First-principles data

compound	symmetry	system	functional	volume [Å³/atom]	measured
rhombohedral GeSb2SnTe5	R3m, no. 160	-	r2SCAN+rVV10	31.8	-
AlNZr2 MAX phase	-	-	PBEsol	16.1	-
orthorhombic CaHfO3	Pnma, no. 62	+0.5% biaxial strain in the (100) plane	LDA	12.2	-
trigonal C2GePb3	P3m1, no. 156	-	r2SCAN	22.9	-
InGaAlSb3	Cm	-	MACE-MPA-0 (machine-learned potential)	31.8	-
Sn2GeSiO8	I-4	-	rigid-ion Morse (force field)	10.5	-
orthorhombic AlN3ScY	Imm2, no. 44	-3% biaxial strain in the (010) plane	PET-OMat-S (machine-learned potential)	11.3	-
SiSn	Fmmm	-	PBE	29.2	-
trigonal Al5CuNiPt2	P3m1, no. 156	at 3 GPa	PET-MAD-S 1.6 (machine-learned potential)	16.0	-
orthorhombic HfO8Ti2W	Cmmm, no. 65	-	PET-OMat-S (machine-learned potential)	11.6	-
β-quartz O2Si	-	-0.8% biaxial strain in the (0001) plane	Vashishta (force field)	13.2	unstrained O2Si (P6222): volume 13.23 Å³/atom (diffraction)
monoclinic NiSi4Ti3	Pm, no. 6	-1.5% uniaxial strain along [001]	PBE	14.2	-
orthorhombic ordered W0.75Mo0.25Se2	Imm2, no. 44	-	CHGNet 0.3.0+D3(BJ) (machine-learned potential)	20.0	-
cubic ordered Al0.75Ga0.25As	P-43m, no. 215	-2.25% biaxial strain in the (111) plane	revPBE+D3(BJ)	21.6	-
orthorhombic C3Ge2Si5	Imm2, no. 44	at 1.5 GPa	PET-MAD-S 1.6 (machine-learned potential)	14.4	-
cubic CsPbF3	Pm-3m	+0.5% uniaxial strain along [001]	PBEsol	22.2	unstrained CsPbF3 (Pm-3m): volume 22.12 Å³/atom (diffraction)
K2AgLuCl6	Fm-3m	-	PBE+D3	28.8	-
tetragonal AgAuCu2Sn2	I4mm, no. 107	-	PET-OMat-S (machine-learned potential)	18.7	-
white tin (Sn)	-	-	GFN1-xTB (tight binding)	22.2	volume 27.05 Å³/atom (diffraction)
orthorhombic ordered ZnTe0.5S0.25Se0.25	Amm2, no. 38	at 2 GPa	PBEsol	23.5	-
trigonal ordered WSe0.5Te1.5	P3m1, no. 156	at 4.5 GPa	PET-OMAD-S+D3(BJ) (machine-learned potential)	20.8	-
trigonal NbS2	P-3m1, no. 164	-	PBE+D3(BJ)	18.2	-
calcite-type CNiO3	-	+1% uniaxial strain along [11-20]	r2SCAN	9.0	unstrained CNiO3 (R-3c): volume 9.05 Å³/atom (diffraction)
cubic Cs3P	Fm-3m, no. 225	at 2 GPa	PBE+D3(BJ)	36.1	-
tetragonal Ag2MnS4Sn	I-42m, no. 121	-	MACE-MPA-0 (machine-learned potential)	23.9	-
Pb7S6Se	C2/m	+2% uniaxial strain along [001]	CHGNet 0.3.0 (machine-learned potential)	27.7	-
NaLiSe2	P63/mmc	-	PET-OMat-S (machine-learned potential)	23.3	-
orthorhombic Bi2CoPd5	Pmma, no. 51	-	PBE	17.4	-
TaNb2P3	I4/mmm	at 4 GPa	CHGNet 0.3.0 (machine-learned potential)	15.8	-
Cu2FeSnSe4	Fmm2	-1.6% biaxial strain in the (100) plane	MACE-MPA-0 (machine-learned potential)	23.2	-
hexagonal Co3GaNbTa	P-6m2, no. 187	-1.6% uniaxial strain along [0001]	PBE	13.2	-
monoclinic ordered Rb0.5K0.5Re2As2	C2/m, no. 12	+0.5% biaxial strain in the (010) plane	LDA	21.4	-